r2SCAN gives Ba3P4 [Fdd2] a shear modulus of 21 GPa and a Young's modulus of 53 GPa.
r2SCAN predicts that CsBiMoSe$_{5}$ [Pmna, #53] has an energy of formation of -0.61 eV per atom.
HSE06 gives NiAs-type VTe [P6$_{3}$/mmc, #194] a calculated band gap of 1.09 eV.
r2SCAN gives NaCaAuHgAs$_{2}$ [P2$_{1}$/m, #11] a net moment of 0.00 μB per atom.
r2SCAN predicts that Sr$_{4}$ScO$_{5}$ [I4/m, #87] (remark: the magnetic order is undecided) has a net moment of 0.08 μB per atom.
r2SCAN+U predicts that Mn2IrO6 [P21/c] has a largest atomic moment of 2.93 μB, a magnetisation of 0.65 T, a size of the spin polarisation at Fermi level of 96 % and a lead of parallel spins over the best other order of 22 meV per magnetic atom.
r2SCAN predicts that an AlPO$_{4}$(123) slab [P4$_{2}$/m, #84] has an ionization potential of 7.00 eV.
r2SCAN predicts that a Gd$_{2}$CrNiSi$_{4}$(100) slab [Pmmn, #59] has a surface energy of 1.68 J/m².
r2SCAN gives YCo$_{3}$Ti$_{2}$N$_{4}$ [C2/m, #12] a volume of 11.1 Å³ per atom.
r2SCAN gives the (112) surface of NaBaHgSb [P4/nmm] a surface energy of 0.43 J/m².
r2SCAN+U gives FeF$_{3}$ [P6$_{3}$/mmc, #194] a density of 2.89 g/cm³ and an energy above competing phases of 125 meV/atom. In the lab, FeF3 (R-3c) shows a density of 3.52 g/cm³ (293 K).
r2SCAN gives Fe9Al13Ge2 [C2/m] a volume of 12.5 Å³ per atom.
r2SCAN predicts that Ru$_{3}$Pd [R$\bar{3}$m, #166] (remark: the magnetic order is undecided) has a largest atomic moment of 0.43 μB, a magnetisation of 0.06 T, a size of the spin polarisation at Fermi level of 15 % and a lead of parallel spins over the best other order of 3 meV per magnetic atom.
r2SCAN+U gives Fe3GaO6 [Pna21] a density of 5.22 g/cm³ and an energy above competing phases of 15 meV/atom.
r2SCAN predicts that In$_{2}$Ti$_{2}$VS$_{6}$ [P$\bar{3}$1m, #162] has a largest atomic moment of 1.87 μB, a magnetisation of 0.00 T, a size of the spin polarisation at Fermi level of 0.00 % and a lead of parallel spins over the best other order of -41 meV per magnetic atom.
r2SCAN gives Ba$_{3}$YN$_{3}$ [Cmc2$_{1}$, #36] a net moment of 0.00 μB per atom.
r2SCAN+U predicts that Co$_{7}$(CO$_{3}$)(P$_{2}$O$_{7}$)$_{3}$ [P$\bar{1}$, #2] (remark: the crystal is unstable) has an energy to give off O2 of 3.56 eV per molecule.
r2SCAN gives ZnAl2Se4 [P-42m] a volume of 25.3 Å³ per atom. As measured, ZnAl2Se4 (I-4) has a volume of 23.58 Å³/atom (diffraction).
HSE06 gives Co$_{2}$Mn$_{3}$SiO$_{10}$(OH)$_{2}$ [P2/m, #10] a calculated least direct gap of 1.90 eV.
r2SCAN predicts that Y2BeSi2 [Cmcm] (remark: the magnetic order is undecided) has a largest atomic moment of 0.16 μB, a magnetisation of 0.00 T, a size of the spin polarisation at Fermi level of 0.00 % and a lead of parallel spins over the best other order of -3 meV per magnetic atom.
r2SCAN predicts that CuMg$_{2}$InSe$_{4}$ [I$\bar{4}$2m, #121] has a bulk modulus of 55 GPa.
r2SCAN gives a W$_{4}$Tc(10$\bar{1}$0) slab [R$\bar{3}$m, #166] a surface energy of 3.45 J/m².
r2SCAN predicts that TbZrVO$_{6}$ [C2, #5] has a volume of 11.8 Å³ per atom.
r2SCAN+rVV10 predicts that Ru$_{3}$AlSb$_{4}$ [P2/m, #10] (spin-restricted) has a volume of 19.3 Å³ per atom.